Simulation summary

SevenNet-l3i5 (machine-learned potential) run on Co1 Ni1 Si1 (#194) finished: mean atomic volume = 10.9 Å3/atom
r²SCAN run on Cu2HgSiSe2Te2 (Ama2) finished: mean atomic volume = 25.4 Å3/atom
GGA-PBEsol run on S1 Zn1 (#186) finished: mean atomic volume = 19.2 Å3/atom [measured: volume = 19.78 Å³/atom (16-layer polytype, diffraction)]
MACE-MPA-0 (machine-learned potential) run on Nb1 Zn6 Zr1 (#65), P4/mmm atomic arrangement finished: mean atomic volume = 16.1 Å3/atom
SevenNet-l3i5 (machine-learned potential) run on Ge4 Ni4 Zr3 (#71), (001)-plane biaxial strain: -1.2% finished: mean atomic volume = 15.0 Å3/atom
HSEsol run on As4 Re1 Rh3 (#6), (001)-plane biaxial strain: -2% finished: mean atomic volume = 14.7 Å3/atom
r²SCAN+rVV10 run on Nb2 S1 Se9 Sn3 (#156) finished: mean atomic volume = 24.3 Å3/atom
r²SCAN+rVV10 run on Al2 Co1 Fe1 (#139) finished: mean atomic volume = 11.3 Å3/atom